Calculated properties

r²SCAN+rVV10 predicts that monoclinic AuIn$_{31}$Te$_{16}$Se$_{32}$ in Cm, No. 8 has a net moment of 0.00 μB per atom. r2SCAN predicts that orthorhombic Ti$_{2}$TaSn in Cmcm, No. 63 has a bulk modulus of 144 GPa. r2SCAN gives hexagonal delafossite copper scandium oxide a volume of 12.7 Å³ per atom. When CuScO2 (P63/mmc) is measured, the volume is 12.78 Å³/atom (200 K, diffraction). r²SCAN+U predicts that monoclinic Li$_{23}$CuMn$_{4}$Cl$_{32}$ in C2/m, No. 12 (remark: the magnetic order is undecided) has a largest atomic moment of 4.48 μB, a magnetisation of 0.00 T and a lead of parallel spins over the best other order of -1 meV per magnetic atom. r²SCAN+rVV10 predicts that cubic NaAg$_{3}$TiTe$_{4}$ in P$\bar{4}$3m, No. 215 has an energy above competing phases of 32 meV/atom. r2SCAN gives MgSb4O8 in P1 a shear modulus of 15 GPa and a Young's modulus of 38 GPa. r2SCAN gives orthorhombic calcium thiosilicate in Pnma, No. 62 a depth of the self-trapped hole's level of 0.89 eV and a hole self-trapping energy of 0.211 eV. r2SCAN predicts that orthorhombic SrTcO$_{3}$ has a largest atomic moment of 1.50 μB, a magnetisation of 0.00 T and a lead of parallel spins over the best other order of -347 meV per magnetic atom. In experiments on SrTcO3 (Pnma), the ordered moment is 2.13 μB (for Tc, at a low temperature). r2SCAN predicts that hexagonal MgRh$_{3}$B$_{2}$(10$\bar{1}$0) surface in P6/mmm, No. 191 has a surface energy of 1.86 J/m². HSE06 gives MgCdS2 in P-4m2 a volume of 24.0 Å³ per atom. r²SCAN+rVV10 gives tetragonal Cs$_{2}$HgGeTe$_{4}$ in I$\bar{4}$2m, No. 121 a density of 5.76 g/cm³, an energy above competing phases of 1 meV/atom and a cohesive energy of 2.71 eV/atom. r²SCAN+rVV10 gives tetragonal K$_{4}$HfSe$_{4}$ in P4$_{2}$/nmc, No. 137 a shear modulus of 8 GPa and a Young's modulus of 20 GPa. r²SCAN+rVV10 gives tetragonal Hf$_{3}$Te$_{2}$(001) surface in I4/mmm, No. 139 a work function of 4.09 eV. r2SCAN predicts that tetragonal VRh$_{18}$Zn$_{10}$B$_{8}$ in P4/mbm, No. 127 has a shear modulus of 85 GPa and a Young's modulus of 227 GPa. r²SCAN+rVV10 gives monoclinic niobium(IV) telluride a density of 7.23 g/cm³, an energy above competing phases of -52 meV/atom, a cohesive energy of 4.47 eV/atom and a states at Fermi level of 0.37 per eV per atom. As measured, it has a density of 7.6 g/cm³. r2SCAN gives orthorhombic Y$_{16}$CuSi$_{31}$ in Fmm2, No. 42 a density of 4.28 g/cm³, an energy above competing phases of 83 meV/atom, a cohesive energy of 5.05 eV/atom and a states at Fermi level of 0.51 per eV per atom. r2SCAN predicts that the (130) surface of KCuHfS3 in Cmcm has a surface energy of 0.43 J/m². r²SCAN+rVV10 predicts that Al2Te5 in C2/m has a volume of 32.6 Å³ per atom. r2SCAN predicts that NiF3 in R-3 has an elongation of the equilibrium shape of 1.07 and a flatness of the equilibrium shape of 1. the study of a defect (r²SCAN+rVV10, along one configuration coordinate) predicts that a Pb-for-As substitution in realgar (arsenic monosulfide) has a width of the defect's emission band at half its height, at 300 K of 0.23 eV and a defect's Huang-Rhys factor of 9.6. r2SCAN predicts that a neutral Ga-site vacancy in hexagonal InGaO$_{3}$ in P6$_{3}$/mmc, No. 194 has a change of the net moment by a vacancy of 1 μB. r2SCAN gives tetragonal RuPdAl$_{2}$(001) surface in P4/mmm, No. 123 a surface energy of 2.02 J/m². r²SCAN+rVV10 gives monoclinic CaY$_{2}$Te$_{4}$ in C2/m, No. 12 a density of 5.02 g/cm³, an energy above competing phases of 3 meV/atom and a cohesive energy of 4.74 eV/atom. r²SCAN+rVV10 predicts that monoclinic Cd$_{2}$Si$_{2}$AsP$_{3}$ in C2, No. 5 has a theoretical least direct gap of 1.46 eV. r2SCAN gives orthorhombic BaNi$_{2}$Al$_{5}$(013) surface in Immm, No. 71 (NM calculation) a work function of 3.75 eV. r²SCAN+rVV10 predicts that tetragonal LiErTe$_{2}$ in P$\bar{4}$2$_{1}$m, No. 113 (remark: 4f moments left out) has a net moment of 0.00 μB per atom. RPBE gives cubic NbNi$_{4}$Rh(111) surface in F$\bar{4}$3m, No. 216 an adsorption energy of H by RPBE of -0.57 eV, an adsorption energy of S by RPBE of -2.33 eV and an adsorption energy of H less that of S by RPBE of 1.76 eV. r2SCAN predicts that Li2BaS2 in P-3m1 has a volume of 22.8 Å³ per atom. r2SCAN gives MgGa2SnN4 in I-42m a shear modulus of 84 GPa and a Young's modulus of 215 GPa. r2SCAN gives Zr2Fe2Co15 in R-3m an energy of formation of -0.09 eV per atom. HSE06+D3 gives monoclinic germanium disulphide in P2$_{1}$/c, No. 14 a theoretical band gap of 3.31 eV. Experiment gives GeS2 (amorphous) an optical gap of 3.15 eV. r²SCAN, with faces that a learned potential relaxed and DFT didn't predicts that TiCuIn in Cmcm has a formation energy of a 5 nm particle, from slabs that a learned potential relaxed and DFT didn't of 0.046 eV per atom.